{"compound": "CsH₂NaO₂", "space_group": "Pm", "method": "MACE-MPA-0 (machine-learned potential)", "remark": "doubtful: it relaxed to a cell whose proportions differ from the given one's by over 8%", "lowest optical-branch frequency at the BZ center (negative for an imaginary mode) [cm-1]": 55.79}
{"compound": "double perovskite strontium magnesium tungstate", "space_group": "I4/m", "system": "(001) biaxial strain, ε = +1%", "method": "PET-OMat-S (machine-learned potential)", "lowest optical-branch frequency at the BZ center (negative for an imaginary mode) [cm-1]": -47.20}
{"compound": "ordered Ta₀.₅Nb₀.₅Ir", "space_group": "P4/mmm", "system": "(001) biaxial strain, ε = +0.8%", "method": "DFT (PBEsol)", "lowest optical-branch frequency at the BZ center (negative for an imaginary mode) [cm-1]": 89.87}
{"compound": "InGaSe2", "space_group": "R3m", "method": "SevenNet-0+D3(BJ) (machine-learned potential)", "lowest optical-branch frequency at the BZ center (negative for an imaginary mode) [cm-1]": 34.86}
{"compound": "IrMn₆Pt", "space_group": "P6̄m2", "method": "MACE-MPA-0 (machine-learned potential)", "lowest optical-branch frequency at the BZ center (negative for an imaginary mode) [cm-1]": 87.13}
{"compound": "Cu₃P₄Zn₃", "space_group": "P4̄3m", "method": "PET-OMat-S (machine-learned potential)", "lowest optical-branch frequency at the BZ center (negative for an imaginary mode) [cm-1]": 56.58}
{"compound": "Ni₃RuSi₈", "space_group": "Cmmm", "method": "GFN1-xTB (tight binding)", "lowest optical-branch frequency at the BZ center (negative for an imaginary mode) [cm-1]": -100.9}
{"compound": "Al₂B₂W", "space_group": "Imm2", "method": "PET-OMat-S (machine-learned potential)", "lowest optical-branch frequency at the BZ center (negative for an imaginary mode) [cm-1]": 150.5}
{"compound": "4H-SiC", "space_group": "P63mc", "system": "started as P63mc (form 1)", "method": "DFT (PBEsol)", "lowest optical-branch frequency at the BZ center (negative for an imaginary mode) [cm-1]": 188.5, "average electronic part of the relative permittivity": 7.195, "polarization-averaged long-wavelength refractive index": 2.682, "double refraction (ne − no)": 0.058, "measured": "electronic permittivity 6.56 (4-layer polytype, in the basal plane, long-wavelength limit of Cauchy fit to measured indices), refractive index 2.7 (4H); SiC (4-layer polytype, P63mc): size of the birefringence 0.0543 (doped, at 584 nm, interference fringes in a prism)"}
{"compound": "Ga₂V", "space_group": "P6₂22", "method": "MACE-MPA-0 (machine-learned potential)", "lowest optical-branch frequency at the BZ center (negative for an imaginary mode) [cm-1]": 60.60}
{"compound": "calcium sulphate (CaSO₄)", "space_group": "F4̄3m", "system": "+2% [111] uniaxial strain", "method": "RPBE", "lowest optical-branch frequency at the BZ center (negative for an imaginary mode) [cm-1]": -37.53, "average electronic part of the relative permittivity": 1.825, "polarization-averaged long-wavelength refractive index": 1.351, "double refraction (ne − no)": 0.003, "measured": "unstrained CaSO4 (anhydrite, Cmcm): electronic permittivity 2.5 (polycrystal, at optical frequencies), size of the birefringence 0.044 (at 589 nm, gamma minus alpha); unstrained CaSO4 (phase not stated): refractive index 1.57 (single crystal, visible light, dry salt)"}
{"compound": "Zn5S2SeTe2", "space_group": "R3m", "method": "Stillinger-Weber (force field)", "lowest optical-branch frequency at the BZ center (negative for an imaginary mode) [cm-1]": 42.68}
{"compound": "marcasite-type iron diselenide", "system": "+1.5% [001] uniaxial strain", "method": "DFT (PBE)", "remark": "doubtful", "lowest optical-branch frequency at the BZ center (negative for an imaginary mode) [cm-1]": 144.8}
{"compound": "Ga₂InN₄Y", "space_group": "I4̄m2", "method": "PET-MAD-S 1.6 (machine-learned potential)", "lowest optical-branch frequency at the BZ center (negative for an imaginary mode) [cm-1]": -264.0}
{"compound": "Hf₂O₆PbSn", "space_group": "Amm2", "method": "DFT (LDA)", "lowest optical-branch frequency at the BZ center (negative for an imaginary mode) [cm-1]": -102.9}
{"compound": "lutetium orthotantalate (LuTaO₄)", "space_group": "I4̄m2", "method": "MACE-MPA-0 (machine-learned potential)", "lowest optical-branch frequency at the BZ center (negative for an imaginary mode) [cm-1]": 59.65}
{"compound": "ordered Cd₀.₈Hg₀.₂Se", "space_group": "Imm2", "method": "Stillinger-Weber (force field)", "lowest optical-branch frequency at the BZ center (negative for an imaginary mode) [cm-1]": 52.39}
{"compound": "Ge₂Si₃Sn", "space_group": "P3m1", "system": "(0001) biaxial strain, ε = +0.5%", "method": "DFT (PBEsol)", "lowest optical-branch frequency at the BZ center (negative for an imaginary mode) [cm-1]": 53.28}
{"compound": "hexagonal close-packed nickel", "system": "(0001) biaxial strain, ε = -1.5%", "method": "PET-OMat-S (machine-learned potential)", "lowest optical-branch frequency at the BZ center (negative for an imaginary mode) [cm-1]": 123.6}
{"compound": "layered lithium cobaltate", "space_group": "R3̄m", "method": "PET-OMAD-S (machine-learned potential)", "lowest optical-branch frequency at the BZ center (negative for an imaginary mode) [cm-1]": 246.3}
{"compound": "ordered Mg₀.₇₅Zn₀.₂₅O", "space_group": "Cmmm", "system": "(001) biaxial strain, ε = +2.4%", "method": "DFT (PBEsol)", "lowest optical-branch frequency at the BZ center (negative for an imaginary mode) [cm-1]": 149.7, "average electronic part of the relative permittivity": 3.665}
{"compound": "trigonal tellurium", "method": "rev-vdW-DF2", "lowest optical-branch frequency at the BZ center (negative for an imaginary mode) [cm-1]": 78.82}
{"compound": "D03-ordered triiron aluminide", "method": "DFT (r2SCAN)", "remark": "doubtful", "lowest optical-branch frequency at the BZ center (negative for an imaginary mode) [cm-1]": 182.9}
{"compound": "CuO₈S₂Y", "space_group": "Amm2", "method": "MACE-MPA-0 (machine-learned potential)", "remark": "doubtful: it relaxed to a cell whose proportions differ from the given one's by over 8%", "lowest optical-branch frequency at the BZ center (negative for an imaginary mode) [cm-1]": 23.06}
{"compound": "S₄TaW", "system": "sheet, isotropic in-plane strain of +3%", "method": "PET-MAD-S 1.6 (machine-learned potential)", "lowest optical-branch frequency at the BZ center (negative for an imaginary mode) [cm-1]": 105.4}
{"compound": "GaAlPSb", "space_group": "R3m", "system": "-3% biaxial strain in the (10-10) plane", "method": "DFT (PBEsol)", "lowest optical-branch frequency at the BZ center (negative for an imaginary mode) [cm-1]": 51.15}
{"compound": "Cd3ZnSe4", "space_group": "Pm", "system": "at 4 GPa", "method": "Stillinger-Weber (force field)", "lowest optical-branch frequency at the BZ center (negative for an imaginary mode) [cm-1]": 73.17}
{"compound": "NbO₆RuSr₂", "space_group": "C2/m", "method": "MACE-MPA-0 (machine-learned potential)", "lowest optical-branch frequency at the BZ center (negative for an imaginary mode) [cm-1]": 53.25}
{"compound": "CdMgAuSn", "space_group": "F-43m", "method": "PET-MAD-S 1.6 (machine-learned potential)", "lowest optical-branch frequency at the BZ center (negative for an imaginary mode) [cm-1]": 29.72}
{"compound": "SnSi2O6", "space_group": "C2/c", "system": "-1% biaxial strain in the (100) plane", "method": "DFT (PBEsol)", "lowest optical-branch frequency at the BZ center (negative for an imaginary mode) [cm-1]": 109.5, "average electronic part of the relative permittivity": 3.109, "polarization-averaged long-wavelength refractive index": 1.763}
{"compound": "AsGaIn₂Sb₂", "space_group": "P3m1", "system": "under an applied pressure of 3 GPa", "method": "RPBE", "lowest optical-branch frequency at the BZ center (negative for an imaginary mode) [cm-1]": 31.76}
{"compound": "KLiN₂Sn", "space_group": "P4̄m2", "system": "(100) biaxial strain, ε = +0.5%", "method": "PET-OMat-S (machine-learned potential)", "lowest optical-branch frequency at the BZ center (negative for an imaginary mode) [cm-1]": 84.59}